Computed values

rock-salt LiCl (Fm-3m)
functional: DFT-PBEsol
low-frequency dielectric constant: 11.5
measured: static permittivity = 11.05 (static)

NaH (Fm-3m), +2.4% uniaxial strain along [001], other dimensions held
functional: PBE+D3(BJ)
low-frequency dielectric constant: 9.3

Na$_{2}$HCl (R-3m), +1% (0001) biaxial strain
functional: DFT-PBEsol
low-frequency dielectric constant: 9.3

tantalum pentoxide (Pbam)
functional: DFT-PBEsol
low-frequency dielectric constant: 12.5
measured: Ta2O5 (amorphous): static permittivity = 25

α-boron, ε_[1-100] = -3%, uniaxial
functional: DFT-PBEsol
low-frequency dielectric constant: 9.8
measured: unstrained B (β-rhombohedral, R-3m): static permittivity = 11.55 (DC)

dimagnesium carbide (Fm-3m), ε = -3.6% along [001], all other strain components zero
functional: DFT-PBEsol
low-frequency dielectric constant: 15.5

KO3Br (R3m)
functional: DFT-PBE
low-frequency dielectric constant: 6.7
measured: static permittivity = 7.3 (295 K, dielectric measurement at 2 MHz)

Ga$_{2}$PAs (P3m1)
functional: DFT-PBE
remark: doubtful
low-frequency dielectric constant: 14.3

calcium iodide (Pnnm)
functional: DFT-PBEsol
low-frequency dielectric constant: 7.7

MgS (P63mc)
functional: DFT-PBEsol
low-frequency dielectric constant: 6.7
measured: MgS (rock salt, Fm-3m): static permittivity = 11

In$_{2}$Sc$_{3}$N$_{5}$ (I4/mmm)
functional: DFT-PBE
remark: doubtful
low-frequency dielectric constant: 62.9

copper aluminum disulfide (P6$_{3}$/mmc), using the CuGaS$_{2}$ cell parameters
functional: DFT-PBEsol
low-frequency dielectric constant: 10.1
measured: unstrained CuAlS2 (I-42d): static permittivity = 7